Ag2ZnAsS4 [I-42m, no. 121] by PET-OMAD-S (machine-learned potential) -> heat of formation -0.18 eV per atom
ZnPbSn2Te4 [P2/m, no. 10] by PET-OMAD-S (machine-learned potential) -> bulk modulus B 44 GPa
CaRhAlSi2 [I-4m2, no. 119] by MACE-MPA-0 (machine-learned potential) (remark: without LO-TO splitting) -> top zone-centre optical mode 394 cm^-1
Ba2Cu2Cd2S5 [C2/m, no. 12], -2% axial strain in the [001] direction by HSE06 -> calculated min. direct gap 2.186 eV; vs measured: unstrained Ba2Cu2Cd2S5 (C2/m): band gap = 2.21 eV (UV-vis diffuse reflectance)
Ti3Os [Immm, no. 71] by LDA -> softest optical mode frequency at q = 0 (negative if unstable) 157.2 cm^-1
ordered CaZn0.25Hg0.75As [P1, no. 1] by LDA (remark: doubtful: the gap is so narrow that the bands may be inverted) -> effective mass of electrons 0.22 m_0
BaCaLaNbO6 [I-4, no. 82] by PBEsol (remark: doubtful) -> effective mass of electrons 1.76 m_0
ordered Ga0.5In0.5SbTe3 [Imm2, no. 44] by SG4 -> V/N 28.8 Å3/atom
Ru7Rh [Fmm2, no. 42] by HSE06 -> N(E) within ~0.2 eV of EF 0.664 states/eV per atom
EuPtSn2Si [I4mm] by HSE06 -> heat of formation -0.68 eV per atom
ilmenite NaNbO3, +2% (0001) biaxial strain, out-of-plane dimension fixed by HSE06 -> calculated band gap Eg 5.52 eV; vs measured: unstrained NaNbO3 (Pbcm): band gap = 3.48 eV
Rb2NaInBr4 [P2/m, no. 10] by SevenNet-l3i5 (machine-learned potential) (remark: without LO-TO splitting) -> top zone-centre optical mode 105 cm^-1
ordered Ta0.5Nb0.5W2 [Cmm2, no. 35] by PBEsol+DMFT -> largest local d moment surviving at long times in the paramagnet 0.104 μ_B, maximum short-time (τ = 0) d-shell moment 1.719 μ_B, quasiparticle mass enhancement 1.022
KScO2 [P63/mmc, no. 194] by PBEsol -> softest optical mode frequency at q = 0 (negative if unstable) 78.71 cm^-1, average high-frequency dielectric constant 3.939, mean long-wavelength refractive index 1.985, birefringence (ne − no) -0.180
K2AgIrCl6 [P-3m1, no. 164], +1% axial strain in the [1-100] direction by HSE06 -> V/N 29.2 Å3/atom
Ta2O5 [Pmmn, no. 59], -1% biaxial strain parallel to (001) by r2SCAN+SOC -> elastic strain energy 4.432 meV atom⁻¹, avg. in-plane stress (+ = tension) -5.108 GPa